C13H6F3I2N (P212121), at 2 GPa; HSE06+D3; cell volume per atom 12.2 Å³/atom [experiment: C13H6F3I2N (P212121) at ambient pressure: volume = 13.91 Å³/atom (120 K, diffraction)]
VGaO₄ (No. 63), [100] axis strained uniaxially by +1.5%; PBEsol; cell volume per atom 11.6 Å³/atom
ZrSi₃CGe₃ (No. 156); PBEsol; cell volume per atom 19.6 Å³/atom
YCaSe₂ (No. 166), +3% isotropic strain within the (0001) plane; LDA; cell volume per atom 23.9 Å³/atom
PdS (No. 194); rVV10; cell volume per atom 17.1 Å³/atom [experiment: PdS (P42/m): volume = 17.07 Å³/atom (diffraction)]
CaAu5Pb2 (Immm); r²SCAN; cell volume per atom 23.4 Å³/atom
IrCoV₂Si₂ (No. 115); PBEsol; cell volume per atom 14.2 Å³/atom
RuSr₂S₄ (No. 139), under 1 GPa; PBEsol; cell volume per atom 21.7 Å³/atom
VWNb₂O₈ (No. 65); SevenNet-0 (machine-learned potential) (remark: not the ground state); cell volume per atom 12.1 Å³/atom
ordered Cd₀.₄Hg₀.₆S (No. 160); SOGGA; cell volume per atom 24.9 Å³/atom
cubic ScPb2TaO6 (Fm-3m), at 3 GPa; PBEsol; cell volume per atom 13.1 Å³/atom
Mo₃NbZr₂ (No. 166); HSE06; cell volume per atom 18.5 Å³/atom
C₁₂H₇NO₃ (No. 2), under 1 GPa; rVV10; cell volume per atom 9.1 Å³/atom [experiment: C12H7NO3 (P-1) at ambient pressure: volume = 10.20 Å³/atom (293 K, diffraction)]
VBiF₆ (No. 225); PBEsol; cell volume per atom 18.4 Å³/atom
Sr2FeNbO6 (C2/m); r2SCAN+rVV10 (remark: not the ground state); cell volume per atom 12.4 Å³/atom
B2 CdO; r²SCAN; cell volume per atom 12.2 Å³/atom [experiment: CdO (Fm-3m): volume = 12.94 Å³/atom (diffraction)]
ordered AsSbS₁.₅Te₁.₅ (No. 10); rev-vdW-DF2; cell volume per atom 26.1 Å³/atom
AlIr₃ (No. 140), under 5 GPa; LAK; cell volume per atom 14.1 Å³/atom
SnSrO₃ (No. 74), +1% isotropic strain within the (100) plane; rigid-ion Morse (force field); cell volume per atom 13.6 Å³/atom [experiment: unstrained SnSrO3 (Pnma): volume = 13.13 Å³/atom (diffraction)]
BiF₃ (No. 194), under 2.5 GPa; PBEsol; cell volume per atom 12.6 Å³/atom [experiment: BiF3 (Fm-3m) at ambient pressure: volume = 12.09 Å³/atom (295 K, diffraction)]
Bi₂Zr₃Sb (No. 63), [010] axis strained uniaxially by -1.5%; r²SCAN; cell volume per atom 24.6 Å³/atom
Hf3Cr2C2N3 (R3m); MACE-MPA-0 (machine-learned potential); cell volume per atom 10.6 Å³/atom
Cr₆TaGe₆ (No. 191); SOGGA; cell volume per atom 13.2 Å³/atom
C3H12GaN (R3m), at 2 GPa; BEEF-vdW; cell volume per atom 8.9 Å³/atom [experiment: C3H12GaN (R3m) at ambient pressure: volume = 9.78 Å³/atom (150 K, diffraction)]